Simulation summary

As5 In6 Sb1 (space group P3m1) (-1.5% biaxial strain parallel to (11$\bar{2}$0)) was studied in r2SCAN, where its calculated band gap equals 0.00 eV.
Within r2SCAN, Ga1 Mn3 N1 (space group Pm$\bar{3}$m) (-0.8% biaxial strain parallel to (001)) is found to have a calculated band gap of 0.00 eV.
Experimentally, ZnGa2Te4 (I-4) has a band gap of 1.35 eV (defect chalcopyrite, 298 K, structure assignment uncertain). Within HSE06@PBE, defect chalcopyrite ZnGa$_2$Te$_4$ is found to have a calculated band gap of 1.58 eV.
Al1 B1 N2 (space group P3m1) (-0.8% biaxial strain parallel to (0001)) was studied in GW (G₀W₀@PBEsol), where its calculated band gap equals 5.47 eV.
Measurements on GaSb (P63mc) find a band gap of 0.84 eV (nanostructure, monochromated valence EELS onset). Within vdW-DF-C09, 2H-GaSb (-0.5% biaxial strain parallel to (0001)) is found to have a calculated band gap of 0.00 eV.
Within HSE06@PBE, a 2D sheet of O6 Sn1 Sr5 is found to have a calculated band gap of 1.46 eV.
Within HSEsol, Fe1 H6 Mg1 Pb1 (space group F$\bar{4}$3m) is found to have a calculated band gap of 2.41 eV.
Within HSE06, ScBi2FeO6 (space group R3) is found to have a calculated band gap of 3.32 eV.